{"compound": "YCo2NiSn2", "space_group": "P-62m, #189", "method": "DFT-PBE", "highest spin magnetic moment among all atomic sites [μ_B]": 0.450}
{"compound": "NiO", "space_group": "I-4m2, #119", "method": "DFT-PBE", "remark": "not the ground state", "net spin moment [μB per atom]": 0.0}
{"compound": "ordered In0.5Ga0.5S", "space_group": "P-3m1, #164", "system": "+1.5% biaxial strain in the (0001) plane, other dimensions held", "method": "PBE+D3(BJ)", "strain energy per atom [meV per atom]": 3.378, "mean biaxial stress (tension positive) [GPa]": 1.595}
{"compound": "Na2NiO2", "space_group": "Immm, #71", "system": "+2% uniaxial strain along [100]", "method": "DFT (LDA)", "remark": "without LO-TO splitting", "maximum zone-center phonon frequency (no LO-TO splitting) [1/cm]": 610}
{"compound": "GaBAsSb", "space_group": "P3m1, #156", "method": "MACE-MPA-0 (machine-learned potential)", "remark": "doubtful: the cell is unstable against strain in DFT", "Hill-averaged shear modulus GH [GPa]": 14.38, "Young's modulus E in the Hill approximation [GPa]": 39.89, "single-crystal elastic constant C11 [GPa]": 106.2, "single-crystal elastic constant C12 [GPa]": 55.47, "single-crystal elastic constant C13 [GPa]": 36.88, "single-crystal elastic constant C33 [GPa]": 73.66}
{"compound": "BaH2", "space_group": "Pnma, #62", "method": "GLLB-SC", "hole conductivity effective mass (directional harmonic mean) [m_0]": 1.125}
{"compound": "ordered Nb0.75Ta0.25Co3", "space_group": "P4/mmm, #123", "method": "DFT-PBE", "enthalpy of formation [eV atom⁻¹]": -0.2}
{"compound": "trigonal Ge2Sb2Te5", "measured": "optical gap 0.5 eV (hexagonal)", "method": "DFT (r2SCAN)", "calculated Eg [eV]": 0.4}
{"compound": "CdO", "space_group": "Fm-3m", "measured": "volume 12.94 Å³/atom (diffraction)", "method": "DFT (LDA)", "cell volume per atom [Å³/atom]": 13}
{"compound": "TaHf2WO8", "space_group": "Cmm2, #35", "method": "SevenNet-l3i5 (machine-learned potential)", "remark": "without LO-TO splitting", "maximum zone-center phonon frequency (no LO-TO splitting) [1/cm]": 749}
{"compound": "RbInS2", "space_group": "I-42d", "system": "at 3 GPa", "method": "DFT-PBEsol", "(V − V0)/V0 [%]": -10.88}
{"compound": "ordered Hg0.25Zn0.75S", "space_group": "Pm, #6", "system": "at 3 GPa", "method": "Stillinger-Weber (force field)", "cell volume per atom [Å³/atom]": 20}
{"compound": "CoNiGeSi", "space_group": "P21/m, #11", "system": "-1.5% biaxial strain in the (001) plane", "method": "DFT-PBEsol", "cell volume per atom [Å³/atom]": 12}
{"compound": "GeS", "system": "nanosheet, -1.2% biaxial strain in its plane", "method": "HSE06@PBE", "calculated Eg [eV]": 1.7}
{"compound": "CdZn4O5", "space_group": "R3m", "method": "DFT-PBEsol", "remark": "doubtful: the gap is so narrow that the bands may be crossed or inverted", "calculated Eg [eV]": 0.1}
{"compound": "Na2PtO6", "space_group": "R-3, #148", "method": "GLLB-SC", "calculated Eg [eV]": 2.0}
{"compound": "SnSSe", "system": "nanosheet, on the lattice of MoSSe", "method": "HSEsol", "remark": "doubtful: this k-mesh is coarse for a metal", "workfunction [eV]": 5.3}
{"compound": "Ru3Co6Ag5", "space_group": "P3m1, #156", "method": "SevenNet-0 (machine-learned potential)", "enthalpy of formation [eV atom⁻¹]": 0.2}
{"compound": "SrMgS2", "space_group": "P4/mmm, #123", "method": "DFT-PBEsol", "single-crystal elastic constant C13 [GPa]": 24.46, "single-crystal elastic constant C33 [GPa]": 135.3, "single-crystal elastic constant C44 [GPa]": 30.45, "Hill-averaged Poisson ratio": 0.238, "speed of sound (longitudinal, polycrystalline) [km/s]": 5.925, "transverse sound velocity vt of the polycrystalline aggregate [km/s]": 3.474}
{"compound": "LiInHf2O6", "space_group": "Pmm2, #25", "system": "at 12 GPa", "method": "DFT-PBEsol", "calculated Eg [eV]": 1.3}
{"compound": "NbGe2Sb", "space_group": "R3m", "method": "DFT-PBE", "density of electronic states g(E) within roughly 0.2 eV on either side of the Fermi level [states/eV per atom]": 0.662, "⟨vF⟩ [10⁵ m/s]": 3.283}
{"compound": "ordered Ga0.25Sc0.5In0.25N", "space_group": "I4/mmm, #139", "method": "DFT-PBEsol", "lowest optical phonon frequency at Γ (imaginary shown as negative) [1/cm]": -39.02}
{"compound": "W3RuCN3", "space_group": "P3m1, #156", "method": "DFT-PBEsol", "cell volume per atom [Å³/atom]": 10}
{"compound": "ordered W0.75Mo0.25S2", "space_group": "P-6m2, #187", "method": "r²SCAN+rVV10", "cell volume per atom [Å³/atom]": 18}